Within hybrid DFT (HSE06), AuLi3 (space group Pm-3m) is found to have a volume of 15.7 Å³ per atom. In the lab, AuLi3 (Fm-3m) shows a volume of 15.64 Å³/atom (diffraction).

RbTaO3 (space group Pm-3m) was studied in DD-r²SCANH, where its calculated band gap equals 3.97 eV.

Ba2NiAgAs2 (space group P-6m2) was studied in DFT (PBEsol) (remark: doubtful), where its resistivity at 300 K equals 35.2 μΩ cm.

LaAu2Cd2 (space group Fmmm) was studied in DFT (r2SCAN), where its density of states within about 0.4 eV of the Fermi level equals 0.497 states/eV per atom and its highest zone-centre vibration of the computed cell equals 162.7 cm⁻¹.

anatase-type TaNO was studied in PBEsol on HSE06 bands with spin–orbit coupling, where its electron mobility at 300 K (mean over directions) equals 172.2 cm²/(V s), its electron mobility at 300 K (in the basal plane) equals 232.8 cm²/(V s), its electron mobility at 300 K (along c) equals 51.16 cm²/(V s), its electron mobility at 300 K (in the strained plane, on average) equals 232.8 cm²/(V s), its electron mobility at 300 K (normal to the strained plane) equals 51.16 cm²/(V s) and its hole mobility at 300 K (mean over directions) equals 105.1 cm²/(V s).

CaH4Se2Br2 (space group C2/m) was studied in DFT (r2SCAN) (remark: without LO-TO splitting), where its highest zone-center phonon frequency equals 2368 cm⁻¹.

ordered LiNbSe1.5Te0.5 (space group P3m1) was studied in DFT (r2SCAN) (remark: without LO-TO splitting), where its highest zone-center phonon frequency equals 383 cm⁻¹.

Within r²SCAN+D3(BJ), BTe (space group R-3m) is found to have a density of 5.564 g/cm³, a mean distance to the nearest neighbour of 1.988 Å, a lattice constant a of 3.567 Å, a lattice constant c of 22.49 Å and a mean distance from the Te site to its 3 nearest neighbours of 2.300 Å.

Within LDA (VWN), CaCd3F8 (space group Pm-3m) (remark: doubtful: it includes the strain energy of another functional's geometry) is found to have an energy of mixing from CaF2 and CdF2 in the Fm-3m structure of 2.482 meV/atom.

RbO2Cl (space group C2/c) was studied in DFT (LDA), where its calculated band gap equals 2.67 eV.

CsRbLi2Te2 (space group P4mm) was studied in DFT (LDA), where its mean electron effective mass equals 0.23 electron masses.

Ni2Cu3Al2 (space group C2/m) was studied in AM05, where its density of states within about 0.4 eV of the Fermi level equals 0.411 states/eV per atom.

ordered K0.2Na0.8Cl (space group R-3m) was studied in hybrid DFT (HSE06), where its lowest optical phonon at the zone centre (negative if imaginary) equals 51.63 cm⁻¹.

Within PET-OMat-S (machine-learned potential), Ti6N (space group P-31m) (+1.5% biaxial strain in the (0001) plane) is found to have an energy relative to the unstrained cell of 5.105 meV/atom and a mean in-plane stress, positive in tension of 3.447 GPa.

ordered Cs1.5Rb0.5CuP (space group Pm) (-2.4% biaxial strain in the (100) plane) was studied in DFT (LDA), where its calculated smallest direct gap equals 0.903 eV.

Within PET-MAD-S 1.6 (machine-learned potential), ordered In0.8Ga0.2As0.2Sb0.8 (space group R3m) is found to have a formation energy of -0.24 eV per atom.

ordered PbSe0.75S0.25 (space group Cm) was studied in DFT (LDA) (remark: doubtful: it includes the strain energy of another functional's geometry), where its formation energy equals -0.31 eV per atom.

Within DFT (PBEsol), cubic double perovskite Sr2MnWO6 (space group Fm-3m) (remark: doubtful) is found to have a highest zone-centre vibration of the computed cell of 777.6 cm⁻¹.

Pb3Bi2Te6 (space group R-3m) was studied in rVV10, where its volume equals 36.0 Å³ per atom.

Within hybrid DFT (HSE06), Ca8SnGeP2 (space group I4/mmm) (remark: without LO-TO splitting) is found to have a highest zone-center phonon frequency of 225 cm⁻¹.

Within DFT (PBEsol), ordered Ga1.5Al1.5NAs2 (space group P3m1) (on the lattice of In3Al3N2As4) is found to have a calculated band gap of 0.00 eV.

Within DFT (PBEsol), CaMn2Bi2 (space group I4/mmm) (at 0.5 GPa) is found to have a calculated band gap of 0.00 eV.

LaRuSn3 (space group I4mm) was studied in PET-OMAD-S (machine-learned potential), where its formation energy equals -0.49 eV per atom.

AlB3N4 (space group P-4m2) (-1.5% uniaxial strain along [110]) was studied in GFN1-xTB (tight binding), where its calculated smallest direct gap equals 2.163 eV.